Simulation summary

Crystal; Space group; Method; Atomic volume [Å³/atom]; measured
lithium manganese bromide Li2MnBr5; Cm, no. 8; r²SCAN+U+rVV10; 26.5; -
CsNa2BS3; Pmmn, no. 59; r²SCAN+rVV10; 24.5; -
trigonal SrGe2; -; r2SCAN; 25.4; volume = 25.11 Å³/atom (diffraction)
BaMgBi2; I4/mmm; r²SCAN+rVV10; 34.0; -